Simulation summary

r2SCAN predicts that cubic Pt₇Sb [Fm3̄m] has a computed VBM–CBM gap of 0.00 eV.

optB86b-vdW predicts that Rb3I2 [R-3m] has an IP of the freestanding monolayer of 2.67 eV, a vacuum level difference across the freestanding monolayer of 0.00 eV, a computed ΔE_g (free-standing 1L − bulk) of 0.00 eV, a total magnetic moment per area of an isolated single layer of 0 μB per nm² and an exfoliation energy per unit area of 20.8 meV Å⁻².

DD-r2SCANH gives orthorhombic K₃TiS₄ [Pmm2] a computed VBM–CBM gap of 2.47 eV.

r2SCAN predicts that orthorhombic Rb₂LiVO₄ [Cmc2₁] has a volume per atom of 16.9 Å^3/atom. Experimentally, it has a volume of 17.05 Å³/atom (diffraction).

r2SCAN gives cubic LuRu₂(111) surface [Fd3̄m] (a different cut) a surface energy of 2.24 J m-2.

r2SCAN gives triclinic Zn₃Ga₂Te₂O₁₂ [P1] a computed direct band gap of 2.38 eV.

optB86b-vdW gives orthorhombic Pb₂BrF₃ [Pmn2₁] a formation energy of -2.02 eV atom⁻¹.

HSE06 gives rhombohedral TlCaBr₃ [R3c] a computed VBM–CBM gap of 4.98 eV.

HSE06 predicts that orthorhombic Be₄Si₂O₇Cl₂ [Cmc2₁] has a formation energy of -2.63 eV atom⁻¹.

r2SCAN gives zircon-type PaSiO₄ a largest local moment of 0.82 Bohr magnetons, a volume magnetization μ_0M of 0.00 T and an energy advantage of parallel spin alignment over the best alternative arrangement of -3 meV per magnetic atom.

r2SCAN gives orthorhombic RhAsTe [Pmn2₁] a formation energy of -0.54 eV atom⁻¹.

r2SCAN+rVV10 predicts that HoScO2Cl2 [Pmmn] has a rigidity modulus of 30 GPa and a Young's modulus of elasticity of 74 GPa.

r2SCAN gives rhombohedral ordered Ga₀.₈Al₀.₂As [R3m] a net magnetization of 0.00 μ_B/atom.

DFT (HSE06) predicts that rhombohedral FeCrF₆ [R3̄] (start: HSE06) has a bandgap of the HSE06 calculation used as input to G0W0 of 3.89 eV.

r2SCAN+rVV10 gives beta-CdIn₂Se₄ [I4̄] a density ρ of 5.46 g/cc, an energy relative to competing phases of -25 meV atom⁻¹ and an atomisation energy per atom of 3.20 eV atom⁻¹. Measurements on CdIn2Se4 (I-4) find a density of 5.54 g/cm³ (β).

r2SCAN gives tetragonal YCd₂ [I4/mmm] a net magnetization of 0.09 μ_B/atom.

PBE predicts that LiLaTe2 [Fm-3m] has a formation energy of -1.21 eV atom⁻¹.

the learned potential PET-MAD, at its own relaxed structure and not DFT's gives orthorhombic Na₆Ag₄Hg₂S₇ [Imm2] a MLIP-relaxed volume of 22.39 Å^3/atom, a formation energy from a machine learning potential at its own optimized geometries of -0.709 eV atom⁻¹ and a ML-potential decomposition energy (negative if stable, all structures relaxed with the same potential) of 46 meV atom⁻¹.

r2SCAN gives tetragonal Y₂GaGe₂ [P4/mbm] a volume per atom of 21.8 Å^3/atom.

r2SCAN+rVV10 gives trigonal Na₈Li₂₅F₃₃ [P3̄m1] a volume per atom of 8.8 Å^3/atom.

r2SCAN predicts that tetragonal MnCuGe [P4/nmm] has a largest local moment of 3.73 Bohr magnetons, a volume magnetization μ_0M of 0.00 T, an abs(P(E_F)) of 0.0 % and an energy advantage of parallel spin alignment over the best alternative arrangement of -40.2 meV per magnetic atom.

r2SCAN gives tetragonal KLaTiO₄ [P4/nmm] a rigidity modulus of 49 GPa and a Young's modulus of elasticity of 127 GPa.

r2SCAN gives MgPt2O4 [I41/a] (no spin) a formation energy of -1.22 eV atom⁻¹.

r2SCAN gives hexagonal Ba₅Al₅Sn [P6̄m2] a formation energy of -0.44 eV atom⁻¹.

r2SCAN predicts that orthorhombic BaPdHg₂ [Cmcm] has a net magnetization of 0.00 μ_B/atom.

r2SCAN predicts that CePtAl [Pnma] has a largest local moment of 0.93 Bohr magnetons, a volume magnetization μ_0M of 0.21 T, an abs(P(E_F)) of 64 % and an energy advantage of parallel spin alignment over the best alternative arrangement of 4 meV per magnetic atom.

r2SCAN predicts that ScMg3Cu4 [Im-3m] has a rigidity modulus of 38 GPa and a Young's modulus of elasticity of 99 GPa.

r2SCAN gives orthorhombic K₂AuAlAs₂ [Pmma] a formation energy of -0.53 eV atom⁻¹.

r2SCAN+D4 gives orthorhombic LiH₂PO₄ [C222] a net magnetization of 0.00 μ_B/atom.

HSE06 predicts that BaSr2WO6 [I-4] has a computed VBM–CBM gap of 4.50 eV.

HSE06 predicts that orthorhombic RbEuBr₃ [Pnma] has a computed VBM–CBM gap of 3.27 eV.

r2SCAN+U fit to orders gives trigonal CeCrOsO₆ [P312] (transition: Curie) a MFA Curie temperature from a fit to different magnetic orderings of 185 K, a Weiss temperature θ from a fit to spin-configuration energies of -150 K and a spin-wave bandwidth (total-energy mapping method) of 40 meV.